When CoPt3Cu3 (Imm2) (+0.75% biaxial strain in the (001) plane) is calculated with EAM (force field), the V/N is 13.0 Å³ per atom.
When RuNiGeSi (P21/m) is calculated with DFT (PBE), the V/N is 13.8 Å³ per atom.
When BaCa$_{2}$PbO (P4/mmm) (ε$_{biax}$ = +1% in the (100) plane) is calculated with DFT (PBE), the strain energy is 1.095 meV per atom and the mean in-plane stress (negative in compression) is 0.712 GPa.
When ReSSe (P$\bar{3}$m1) is calculated with PBE+D3(BJ), the elastic constant C$_{33}$ is 73.93 GPa, the elastic constant C$_{44}$ is 18.35 GPa and the ν$_{H}$ is 0.266.
When InGa5P6 (Cm) is calculated with revPBE, the calculated smallest valence-to-conduction band gap at the same k-point is 1.560 eV.
We ran DFT (PBEsol) on GeSi$_{2}$O$_{6}$ (C222) (+3% strain applied along the [001] axis) and found that its longest O bond length in the first coordination shell is 1.736 angstrom and its average lateral strain is -1.299 %.
When TaWCSi (R3m) (ε$_{biax}$ = +1% in the (0001) plane) is calculated with DFT (PBE), the V/N is 13.8 Å³ per atom.
When L10 AuCu (P4/mmm) is calculated with CHGNet 0.3.0 (machine-learned potential), the lowest zone-center optical phonon frequency (negative if imaginary) is 96.44 cm-1.
We ran DFT (PBEsol) on LiHgC12 (P6/mmm) (remark: doubtful: it relaxed to a cell whose proportions differ from the given one's by over 8%) and found that its N(E) within ~0.4 eV of E$_{F}$ is 0.128 states/eV per atom.
When HfZrSi$_{2}$O$_{8}$ (Pmmm) (in the HfTiSi$_{2}$O$_{8}$ lattice) is calculated with DFT (r2SCAN), the mean NN distance is 1.844 angstrom and the avg. NN distance at the Zr site (6 neighbors) is 1.978 angstrom.
When rock-salt germanium monosulfide (Fm$\bar{3}$m) is calculated with PBE+SOC, the V/N is 20.1 Å³ per atom. In the lab, GeS (Pnma) shows a volume of 20.48 Å³/atom (diffraction).
When MgCuO2 (No. 31) is calculated with DFT-LDA, the magnetization M is 0.18 μB/atom.
We ran PET-MAD-S 1.6 (machine-learned potential) on a 2D form of In$_{2}$SeS (both in-plane lattice constants changed by +2.4%) and found that its strain energy is 8.803 meV per atom and its mean normal membrane stress (tension positive) is 1.630 N/m.
We ran DFT (r2SCAN) on Ba$_{2}$AsVO$_{6}$ (Amm2) (remark: doubtful: the k-mesh, or the interpolation on it, may be too coarse) and found that its largest atomic spin magnetic moment is 0.487 μB.
We ran DFT (PBE) on a 2D form of HgSnBr$_{6}$ (remark: doubtful) and found that its harmonic mean of the directional hole effective masses is 2.642 m₀.
We ran DFT (PBEsol) on Mg$_{5}$S$_{4}$Te (R3m) and found that its V/N is 24.4 Å³ per atom.
When magnesium aluminate spinel (ε$_{biax}$ = -1.5% in the (001) plane) is calculated with PBEsol+D3, the V/N is 9.4 Å³ per atom. In the lab, unstrained MgAl2O4 (Fd-3m) shows a volume of 9.87 Å³/atom (diffraction).
When Au$_{3}$In$_{3}$N$_{2}$Bi$_{2}$ (P4mm) is calculated with DFT (PBE), the formation energy from the elements is 0.44 eV/atom.
We ran DFT (PBE) on Sn$_{2}$CSi (P3m1) (pressurized to 4.5 GPa) and found that its V/N is 20.8 Å³ per atom.
When NiCu$_{3}$ (Cmmm) is calculated with DFT (PBEsol), the unit-cell parameter a is 5.016 angstrom, the b-axis length is 7.012 angstrom, the c-axis lattice parameter is 2.512 angstrom, the density ρ is 9.372 g cm⁻³, the mean NN distance is 2.495 angstrom and the min. Cu–1NN distance is 2.495 angstrom.
When MgSn$_{3}$Cd$_{2}$O$_{6}$ (P4mm) (pressurized to 3 GPa) is calculated with PBE+D3(BJ), the unit-cell parameter a is 3.958 angstrom, the c-axis lattice parameter is 11.56 angstrom, the density ρ is 6.428 g cm⁻³, the mean NN distance is 2.171 angstrom, the min. Sn–1NN distance is 2.242 angstrom and the longest Sn bond length in the first coordination shell is 2.279 angstrom.
We ran DFT (PBE) on a 2D form of LuLaTe$_{6}$ (both in-plane lattice constants changed by +0.75%) (remark: doubtful) and found that its N(E) within ~0.2 eV of E$_{F}$ is 0.278 states/eV per atom.
When cubic diamond (carbon) (pressurized to 6 GPa) is calculated with DFT (PBEsol), the average electron effective mass is 0.39 m₀. In the lab, C (diamond, Fd-3m) at ambient pressure shows an electron mass of 0.386 m_e (single crystal, conductivity, time-resolved cyclotron resonance).
We ran DFT-LDA on MgLu$_{2}$O$_{4}$ (I4/mmm) (remark: without LO-TO splitting) and found that its ω$_{max}$(Γ) is 960 cm-1.